* Ga3Pt2 (P-3m1): WC near-Fermi-level density of states (DOS, window half-width ≈ 0.2 eV) 0.225 states/eV per atom
* In2SeS (R3m), sheet, thickness of 2 layers: rVV10 calculated minimum direct energy gap 0.928 eV
* rock-salt lithium chloride: r²SCAN+D3(BJ)-ATM calculated electronic band gap 7.43 eV; vs experimental value: band gap = 9.4 eV
* zirconium oxide (Ccce), Bi_Zr defect, biaxial ε_∥ = +2% on (110), doping level 1/8: GGA-PBEsol a 5.075 Å, b lattice parameter 5.174 Å, c-axis length 5.280 Å, average nearest-neighbor distance at the 4-coordinate dopant site 2.206 Å, relative change in volume per atom 1.303 %